thallium gallium telluride in R-3m | DFT-PBEsol | volume: 28 Å³/atom; vs experiment: TlGaTe2 (I4/mcm): volume 30.48 Å³/atom (diffraction)
AlGaIn2N4 in P2_1, strained +4.5% in shear between [100] and [010] | DFT-PBEsol | mean distance to the nearest neighbour: 1.963 Å | shortest distance from Al to its first shell of neighbours: 1.876 Å | longest distance from Al to its first shell of neighbours: 1.964 Å
Al2La3O9Ti in P4/mmm | vdW-DF-C09 | net magnetic moment: 0.0 μB/atom
ordered Ge0.375Si0.625 in Amm2 | SevenNet-l3i5 (machine-learned potential) (remark: without LO-TO splitting) | highest zone-center phonon frequency: 437 cm-1